DFT results

Q: What does PET-OMAD-S (machine-learned potential) give for zinc silicon nitride (ZnSiN₂) [I4̄2d]?
A: The cell volume per atom is 10.2 Å³/atom.

Task: estimate the PBEsol result for Sr₂Al₃ [Fdd2].
Answer: cell volume per atom 27.0 Å³/atom

Task: estimate the PBEsol result for Be₄CdS₅ [I4̄m2].
Answer: cell volume per atom 16.0 Å³/atom

Task: estimate the HISS result for tungsten monoboride (WB) [P2₁/m].
Answer: cell volume per atom 10.2 Å³/atom
Experiment gives WB (I41/amd) a volume of 10.27 Å³/atom (diffraction).